First-principles data

O1 Zr3 (R-3c); PBEsol, Reuss's bound at 300 K; bulk modulus in the Reuss approximation at 300 K calculated with the PBEsol functional: 139 GPa
B1 Ru2 Zn1 (Amm2); DFT-r2SCAN; net spin moment: 0.00 μB per atom
H6 Na2 Pt1 (Fm-3m); DFT-r2SCAN; conduction-band density of states effective mass: 0.89 m_e; m*e along the lightest axis: 0.43 m_e; electron effective mass in the heaviest direction: 0.43 m_e; splitting between the lowest and next conduction bands at the conduction band minimum: 3.81 eV; hole density-of-states effective mass: 9.05 m_e; hole effective mass in the lightest direction: 1.17 m_e
I1 P1 Th1 (Pmmn); r2SCAN+D4; net spin moment: 0.00 μB per atom
CaYPtZn (F-43m), wavelength: 633, thickness: 10; PBEsol, for the best-conducting or the mean polarisation; first plasmon energy Ep (best-conducting or mean polarisation): 11.54 eV
K1 P2 Ru2 (I4/mmm); DFT-r2SCAN; frequency of the highest optical mode at q = 0 neglecting LO–TO splitting: 380 1/cm; lowest optical phonon frequency: 97 1/cm; rms vibrational wavenumber: 254 1/cm
LiBF4 (I41/a); a learned potential, on a structure that the potential relaxed and DFT didn't; volume after relaxation with a machine-learning interatomic potential instead of DFT: 10.59 Å³/atom; E_f (MLIP energy and geometry, not DFT-relaxed): -3.181 eV/atom; ML-potential decomposition energy (negative if stable, structure relaxed by the potential and not by DFT): 38 meV atom⁻¹; vs lab value: LiBF4 (P3121): volume 12.67 Å³/atom (200 K, diffraction), formation enthalpy -1876 kJ/mol, or -3.241 eV/atom (298 K)
Cd4 Tm2 Zn3 (C2/m); DFT-r2SCAN; E_hull (compound itself excluded from the hull): 4 meV atom⁻¹
Sc2GeB2 (Cmmm); DFT-PBEsol; logarithmically averaged phonon energy ħω_log: 33.4 meV; London magnetic penetration depth of the defect-free crystal: 62 nm; coherence length ξ of the defect-free superconductor: 625 nm; superconducting gap variation over the Fermi surface: 125 %; electron–phonon coupling constant times mean square phonon energy: 794 meV²
K1 La1 S4 Si1 (P2₁); r2SCAN, of the electrons alone, at long wavelengths; index of refraction (n): 2.064; birefringence magnitude: 0.260
RaAcAu3Pb (P3m1), wavelength: 633, thickness: 10; DFT-r2SCAN; chroma C*: 7; solar absorptance of a flat surface: 43 %; luminous transmittance T_lum at a film thickness of 10 nm: 32 %; width of the spectral range with hyperbolic behavior: 0.00 eV
B1 K1 O8 S2 (P4/ncc); DFT-r2SCAN; cell volume per atom: 12.6 Å³/atom
Na2CO3 (C2/m); DFT-HSE06; high-frequency relative permittivity: 2.20; lowest optical phonon frequency ω_opt(Γ): -77 1/cm; maximum zone-center phonon frequency with LO-TO splitting: 1607 1/cm
ZrP3 (Pnma); DFT-r2SCAN; net spin moment: 0.00 μB per atom
thallous perrhenate (TlReO₄) (Pnma); r2SCAN, of the electrons alone, at long wavelengths; index of refraction (n): 1.821; birefringence magnitude: 0.031
Ca1 In2 P2 (P6₃/mmc); r2SCAN+rVV10; ΔHf: -0.77 eV/atom
Na2HgPb (Fm-3m); r2SCAN+rVV10; ΔHf: -0.16 eV/atom
Ba1 O9 Te1 W2 (P2₁); r2SCAN, of the electrons alone, at long wavelengths; index of refraction (n): 2.041; birefringence magnitude: 0.115
K2 Rb1 Se3 (Amm2); DFT-HSE06; theoretical energy band gap: 1.78 eV
Yb2OF2 (P-3m1); DFT-r2SCAN; cell volume per atom: 14.0 Å³/atom
Hg1 Sn1 Sr1 (P6₃mc); r2SCANh; cell volume per atom: 28.9 Å³/atom
Cu2 Se1 Th2 (R-3m); DFT-r2SCAN; cell volume per atom: 22.8 Å³/atom
RbAlCl4 (I41/a); r2SCAN+rVV10; crystallographic density Dx: 2.39 g/cm³; E_hull (compound itself excluded from the hull): 12 meV atom⁻¹; E_coh per atom: 3.73 eV/atom
As1 F12 Na2 Sb1 (R-3); DFT-r2SCAN; net spin moment: 0.00 μB per atom
Na1 O6 Sb1 Sr3 (R-3c); DFT-r2SCAN; high-frequency relative permittivity: 3.38; lowest optical phonon frequency ω_opt(Γ): 104 1/cm; maximum zone-center phonon frequency with LO-TO splitting: 644 1/cm
Li2RhSi (F-43m); DFT-r2SCAN; width of the spectral range with hyperbolic behavior: 0.00 eV; chroma C*: 9; CIELAB lightness: 81; CIE a*: 8; b* value: 5; lowest of the three principal plasma energies: 7.23 eV
LaTiTaO6 (Pna21); DFT-r2SCAN; theoretical minimum direct band gap: 3.45 eV
Nb7 Y1 Zn2 (P4/mmm); DFT-r2SCAN; net spin moment: 0.00 μB per atom
LiBeSb (F-43m), element: Sb; PBEsol, harmonic; softest optical mode frequency at q = 0 in GGA-PBEsol (negative if unstable): 298 1/cm; highest zone-centre vibrational frequency in PBEsol neglecting LO–TO splitting: 460 1/cm; PBEsol frequency of the softest cell-doubling mode (negative values denote imaginary modes): 90 1/cm; most negative imaginary-mode wavenumber calculated with the PBEsol functional (0 if none): 0 1/cm; maximum phonon frequency (PBEsol): 516 1/cm; ⟨ωph⟩ from PBEsol: 290 1/cm
lutetium orthoarsenate (LuAsO₄) (I4₁/amd); DFT-HSE06; cell volume per atom: 12.7 Å³/atom; vs lab value: volume 12.53 Å³/atom (diffraction)
C2 N4 Th1 (I4/mmm); DFT-r2SCAN; ΔHf: -0.78 eV/atom
chromous sulfide (CrS) (Pbcm); DFT-HSE06; ΔHf: -0.94 eV/atom; vs lab value: CrS (monoclinic, C2/c): formation enthalpy -155.6 kJ/mol, or -0.8063 eV/atom (298 K)